First-principles data

According to r²SCAN, VCaO₂ (R3̄m, No. 166) has a volume of 11.5 Å³/atom.

According to r²SCAN, CaGaAl3ON4 (R3m) has a volume of 11.3 Å³/atom.

At the r2SCAN+U level, PtMnO₄ (P2/m, No. 10) shows a volume of 10.1 Å³/atom.

According to r²SCAN, Al₃Ni₂La₅ (Cmcm, No. 63) has a volume of 25.6 Å³/atom.

At the PBEsol level, Bi₄Te (P3̄m1, No. 164) shows a volume of 33.5 Å³/atom.

At the r2SCAN+rVV10 level, HgSe (Pnma) shows a volume of 27.0 Å³/atom. In experiments on HgSe (F-43m), the volume is 28.07 Å³/atom (diffraction).

According to r²SCAN, Ti₃Ga₃Na₄O₁₂Cl (P4̄3n, No. 218) has a volume of 17.4 Å³/atom.

According to r²SCAN, CoMgB₄ (Pbam, No. 55) has a volume of 8.4 Å³/atom.

According to r²SCAN, Ba7Th(BO3)6 (R-3) has a volume of 15.7 Å³/atom.

According to r2SCAN+rVV10, Sn₇PbO₁₆ (P2, No. 3) has a volume of 12.0 Å³/atom.

According to r²SCAN, cubic WNaO₃ has a volume of 11.7 Å³/atom. In experiments on it, the volume is 11.41 Å³/atom (diffraction).

According to PBE0, LuBO3 (Imma) has a volume of 11.2 Å³/atom. Experimentally, LuBO3 (R-3c) has a volume of 11.31 Å³/atom (diffraction).

At the r2SCAN+rVV10 level, TmCuTe2 (P3m1) shows a volume of 27.1 Å³/atom.

According to HSE06, InZnLiN₂ (I2₁2₁2₁, No. 24) has a volume of 12.0 Å³/atom.

According to r²SCAN, Zn7InCrSn3ON11 (Pm) has a volume of 12.8 Å³/atom.

According to r²SCAN, VLiSe₂ (P6₃/mmc, No. 194) has a volume of 17.9 Å³/atom.